DFT results

Q: What does PBE+D3(BJ) give for MoBiBr [P-6m2]?
A: The volume is 23.0 Å³ per atom.

Q: What does PET-OMat-S (machine-learned potential) give for ordered Sn0.25Si0.25Ge0.5 [C2/m] ((001)-plane biaxial strain: -2%)?
A: The volume is 25.0 Å³ per atom.

Q: What does DFT-PBE give for 10H-ZnS ([0001] axis strained uniaxially by +2.4%)?
A: The volume is 20.4 Å³ per atom.
Experimentally, unstrained ZnS (10-layer polytype, P63mc) has a volume of 19.76 Å³/atom (diffraction).

Q: What does WC give for C9Si7 [Pm]?
A: The volume is 10.2 Å³ per atom.

Q: What does DFT-r2SCAN give for ordered Sr0.5Ca0.5Pt5 [P6/mmm]?
A: The volume is 18.4 Å³ per atom.

Task: estimate the PET-MAD-S 1.6 (machine-learned potential) result for Pb3ZrHf2O9 [P4/mmm] (under 2.5 GPa).
Answer: volume 14.0 Å³ per atom

Q: What does TPSS give for Li2SnN2 [P-3m1]?
A: The volume is 10.2 Å³ per atom.

Q: What does PET-MAD-S 1.6 (machine-learned potential) give for HfMoN2 [P-6m2] ((0001)-plane biaxial strain: +2%)?
A: The volume is 10.9 Å³ per atom.

Task: estimate the DFT-PBEsol result for wurtzite GaN [P63mc] ([11-20] axis strained uniaxially by +1%).
Answer: volume 11.4 Å³ per atom
Measurements on unstrained GaN (P63mc) find a volume of 11.52 Å³/atom (diffraction).

Q: What does PET-OMat-S (machine-learned potential) give for Ag2GaVTe4 [I-4]?
A: The volume is 31.4 Å³ per atom.

Q: What does DFT (LDA) give for ordered CdSe0.5Te0.5 [P-4m2]?
A: The volume is 30.4 Å³ per atom.

Task: estimate the SevenNet-0+D3(BJ) (machine-learned potential) result for ordered Ge0.5Si0.5O2 [F-43m].
Answer: volume 19.0 Å³ per atom

Task: estimate the SevenNet-l3i5+D3(BJ) (machine-learned potential) result for Al2SeS [P-6m2] (at 2 GPa).
Answer: volume 21.6 Å³ per atom

Q: What does PBE+D3(BJ) give for MoReSSe3 [P3m1] (under 1 GPa)?
A: The volume is 18.5 Å³ per atom.

Task: estimate the DFT-PBEsol result for IrCo [R-3m] ([0001] axis strained uniaxially by -1.2%).
Answer: volume 12.4 Å³ per atom

Task: estimate the DFT-PBEsol result for YNbO4 [P4/nbm].
Answer: volume 11.9 Å³ per atom
In the lab, YNbO4 (C2/c) shows a volume of 12.22 Å³/atom (diffraction).